Computed values

r²SCAN+rVV10 gives BaGaBi2 in C2/c a bulk modulus of 33 GPa.

DFT (r2SCAN) gives PtO in No. 131 a density of 13.61 g/cm³, a cohesive energy of 4.66 eV/atom and a states at Fermi level of 0.123 per eV per atom. When it is measured, the density is 14.1 g/cm³ (tetragonal, 298 K).

hybrid DFT (HSE06) gives MgSc2Si2O8 in No. 14 a computed least direct gap of 6.63 eV.

DFT (r2SCAN) gives the (001) face of Pt7SnSi2 in No. 139 a surface energy of 1.51 J/m2.

DFT (r2SCAN) predicts that the point defect Si_i in α-NbO2 has a binding energy of one added Si atom of -2.08 eV, a volume that one added Si atom takes up of 16.7 Å³ and a change of the cell's net moment with one Si atom added of 4 μB.

r²SCAN+U+rVV10 gives the (0001) face of AgRhO2 in No. 194 a work function of 4.87 eV.

G₀W₀@r²SCAN gives ordered Mg0.2Zn0.8Te in No. 156 a computed band gap by G0W0 of 2.61 eV.

r²SCAN+rVV10 predicts that PtCu2 in No. 141 has a magnetic moment of 0.00 μB/atom.

DFT (r2SCAN) predicts that phoenicochroite (Pb2CrO5) has a density of 6.98 g/cm³, an energy above competing phases of -30 meV/atom and a cohesive energy of 4.59 eV/atom. In experiments on Pb2CrO5 (C2/m), the density is 7.073 g/cm³ (phoenicochroite, from unit cell, X-ray).

DFT (r2SCAN) predicts that Sc2Co3Ir in No. 194 has a volume of 14.4 Å³/atom.

DFT (r2SCAN) gives BaAu5 in No. 191 a bulk modulus of 92 GPa.

hybrid DFT (HSE06) predicts that YGa3S6 in No. 148 has a computed band gap of 2.23 eV.

the study of a defect (r²SCAN, against HSE06's band edges, with one trapped carrier's self-interaction removed) gives a vanadium-for-Si substitution in 3C-SiC in No. 216 a defect's formation energy in mid-gap, under the growth that favours it of 2.32 eV.

hybrid DFT (HSE06) predicts that orthorhombic antiperovskite Sr3SiO has a computed least direct gap of 0.70 eV and a computed band gap with spin-orbit coupling of 0.70 eV. When Sr3SiO (Pnma) is measured, the band gap is 0.84 eV (powder, diffuse reflectance) and the optical gap is 0.84 eV (from a Tauc plot for a direct gap, at room temperature, by diffuse reflectance, on a pressed powder).

r²SCAN+rVV10 gives Ti5As3 in No. 62 a bulk modulus of 148 GPa.

DFT (r2SCAN) predicts that Sr2Ga6O11 in No. 58 has a hole self-trapping energy of 1.011 eV and a depth of the self-trapped hole's level of 2.27 eV.